HgSO4 (space group Pmn2_1); GGA-PBEsol; formation energy: -1.1 eV per atom [experiment: formation enthalpy -704.2 kJ/mol (orthorhombic, 298 K)]
Ti3Ir3Ge2Si (space group P3); GGA-PBEsol; D(E) averaged from about 0.2 eV below to about 0.2 eV above E_F: 0.644 states/eV per atom
Hg-Au-Bi compound Hg2AuBi (space group F-43m); PBE+D3(BJ); D(E) averaged from about 0.2 eV below to about 0.2 eV above E_F: 0.527 states/eV per atom; average v_F: 7.903 10⁵ m/s
perovskite GdScO3; LAK; net magnetic moment μ: 1.4 μB/atom
γ-Ge3N4 (space group Fd-3m), +2% uniaxial strain along [110]; HSE; calculated minimum direct band gap: 2.899 eV
Pd-Ni-Al compound PdNi3Al4 (space group P4/mmm); rSCAN (remark: doubtful: it includes the strain energy of another functional's geometry); formation energy: -0.7 eV per atom
GaAlSb2 (space group R3m); HSE06@PBE; calculated band-gap energy: 1.0 eV
ordered Sc0.8Al0.2N (space group R-3m); DFT-LDA; average volume per atom: 10 Å^3/atom
double perovskite LiSr2ReO6 (space group Fm-3m); PBE0; calculated minimum direct band gap: 3.907 eV
Bi2Te2Se (space group R-3m), -3% biaxial strain in the (0001) plane, other dimensions held; PBE+D3(BJ); mean nearest-neighbour distance: 3.021 Å; minimum first-shell distance around Te: 3.017 Å; distance from tellurium to the furthest atom in its first coordination sphere: 3.017 Å
GeSb2Se2Te2 (space group I-4m2), at a pressure of 2 GPa; r²SCAN; a-axis length: 5.865 Å; lattice parameter c: 11.17 Å; density: 6.307 g/cc; mean nearest-neighbour distance: 2.844 Å; minimum first-shell distance around Se: 2.753 Å; distance from selenium to the furthest atom in its first coordination sphere: 2.933 Å
lutetium ruthenium silicide (LuRu2Si2) (space group I4/mmm); GGA-PBEsol (remark: without LO-TO splitting); maximum zone-center phonon frequency (no LO-TO splitting): 432 cm⁻¹
SnGeS2 (space group Pmc21); HSE; calculated minimum direct band gap: 1.934 eV
Ba-Mn-Sn compound BaMn9Sn4 (space group I4/mcm); GGA-PBE; formation energy: 0.1 eV per atom
SrCu2Ga (space group R-3m); rSCAN (remark: doubtful: it includes the strain energy of another functional's geometry); formation energy: -0.3 eV per atom
anti-CdCl2-type Cs2O, +2.4% equibiaxial strain in (0001); r²SCAN+D3(BJ); lowest zone-center optical phonon frequency (negative if imaginary): 54.25 cm⁻¹; mean electronic dielectric constant ε_∞: 3.983; static refractive index n(0) averaged over directions: 1.996
titanium silicide (TiSi) (space group Cmmm); GGA-PBEsol; D(E) averaged from about 0.2 eV below to about 0.2 eV above E_F: 0.539 states/eV per atom; average v_F: 4.411 10⁵ m/s; G_H: 60.00 GPa; Hill-averaged Young's modulus: 158.1 GPa; isotropic Poisson ratio (VRH): 0.317; longitudinal sound speed in the polycrystalline material: 7.080 km s⁻¹ [experiment: TiSi (Pnma): Young's modulus 264 GPa (polycrystal, nanoindentation at 50 mN)]
Sn3Ge (space group C2/m), +1.5% uniaxial strain along [100]; GGA-PBE; calculated band-gap energy: 0.0 eV
magnesium zinc oxide (MgZn5O6) (space group P-4m2); GGA-PBE; average volume per atom: 12 Å^3/atom
HgCd2SeTe2 (space group I-4m2); DFT-LDA; formation energy: -0.3 eV per atom
chromium cobalt boride (Cr4Co2B) (space group Fd-3m); GGA-PBE; largest on-site spin moment: 0.490 μ_B
CoO (space group R3m), -3% biaxial strain in the (0001) plane; r²SCAN; net magnetic moment μ: 0.0 μB/atom
molybdenum zinc nitride (Mo3ZnN) (space group Pm-3m); PET-OMat-S (machine-learned potential); lowest zone-center optical phonon frequency (negative if imaginary): -35.29 cm⁻¹
scandium bismuth iron oxide (ScBi2FeO6) (space group R3), uniaxial strain ∥ [0001]: -0.75%; GGA-PBEsol (remark: not the ground state); net magnetic moment μ: 0.5 μB/atom
zinc-blende ZnO; r²SCAN; average volume per atom: 12 Å^3/atom [experiment: ZnO (P63mc): volume 11.80 Å³/atom (diffraction)]
AgNiAsCl (space group R3m), +0.75% equibiaxial strain in (0001); vdW-DF-cx; average volume per atom: 18 Å^3/atom
ordered AlSe0.5S0.5, sheet; GGA-PBE; calculated band-gap energy: 2.0 eV
Co-Ni-Sn compound CoNiSn (space group P3m1); GGA-PBE; net magnetic moment μ: 0.2 μB/atom
ordered MoSe0.5Te1.5, sheet, uniaxial strain of +1% parallel to the shortest primitive vector, no Poisson relaxation; GGA-PBEsol (remark: doubtful); E_vac − E_CBM: 4.0 eV
ordered Cs0.5Li1.5S (space group P-3m1), +2% equibiaxial strain in (0001); r²SCAN+SOC; calculated minimum direct band gap: 3.232 eV
ScGaY2N4 (space group P-42m); GGA-PBE; average volume per atom: 16 Å^3/atom
Ni-Pt compound NiPt (space group R-3m); DFT-LDA; average volume per atom: 13 Å^3/atom